- YIn4N5 (space group Pnma): r2SCAN density 6.56 g/cm³, energy above competing phases 162 meV/atom, cohesive energy 4.08 eV/atom
- calcite-type AlBO₃ (space group R3̄c, #167): HSE06 volume 8 Å³/atom; vs experiment: volume 7.91 Å³/atom (diffraction)
- HfTi₇ (space group Fm3̄m, #225): r2SCAN net moment 0.0 μB/atom
- PaRu₃B (space group Pm3̄m, #221): r2SCAN bulk modulus 250 GPa
- AgInS₂(100) slab (space group Pnma, #62): r2SCAN ionization energy 6.2 eV
- K₂TlBi₂F₁₀(101) slab (space group Pmmm, #47): r2SCAN ionization energy 6.7 eV
- Pd₄Te₃ (space group I4̄3d, #220): r2SCAN density 9.56 g/cm³, energy above competing phases 156 meV/atom, cohesive energy 3.55 eV/atom, states at Fermi level 0.62 per eV per atom
- VCr₃Ni₃ (space group P2₁/m, #11): r2SCAN density 7.75 g/cm³, energy above competing phases 54 meV/atom, cohesive energy 4.23 eV/atom, states at Fermi level 0.55 per eV per atom
- Nb₂MoTe₄ (space group P2₁/m, #11): r2SCAN+rVV10 net moment 0.0 μB/atom
- Co₂IrO₄ (space group Pmn2₁, #31): r2SCAN+U largest atomic moment 2.44 μB, magnetisation 0.00 T, size of the spin polarisation at Fermi level 0.00 %, lead of parallel spins over the best other order -88 meV per magnetic atom
- Mg₆CoFe₁₇O₃₁N (space group P1, #1): HSE06 computed band gap 2.0 eV
- CaCuO₂ (space group C2/m, #12): r2SCAN+U density 4.64 g/cm³, energy above competing phases 47 meV/atom